Computed values

[DFT (PBEsol)] ordered Ta₀.₂₅Nb₀.₇₅P (No. 5): lowest optical phonon frequency at Γ (imaginary shown as negative) = 141.0 cm⁻¹
[PBEsol+U] CdZn₂Mg₃S₃Se₃ (No. 157), ε = +2.4% along [0001], all other strain components zero: hole effective mass m_h* harmonically averaged over directions = 0.358 m₀
[RPBE] intermetallic MoIr (No. 166): volume = 15.2 Å³ per atom; vs observed: MoIr (Pmma): volume = 14.64 Å³/atom (diffraction)
[hybrid DFT (HSE06)] ordered Zr₀.₅Ti₀.₅O₂ (No. 115), pressurized to 12 GPa: calculated bandgap = 3.98 eV; vs observed: Zr0.5Ti0.5O2 (alloy, Pbcn) at ambient pressure: band gap = 3.65 eV (diffuse reflectance at room temperature)
[PBE+U] CaMn2F10 (C2): length of lattice vector a = 8.993 Å, lattice constant b = 6.588 Å, c = 7.393 Å, conventional-cell β = 115.2 °
[DFT (PBEsol)] InAlN2 (R3m): volume = 12.9 Å³ per atom
[DFT (PBEsol)] ordered Cd₀.₅Zn₀.₅F₂ (No. 65): E_form = -2.19 eV atom⁻¹
[PET-MAD-S 1.6 (machine-learned potential)] SbAl₂PAs₂ (No. 44) (remark: without LO-TO splitting): ω_max(Γ) = 379 cm⁻¹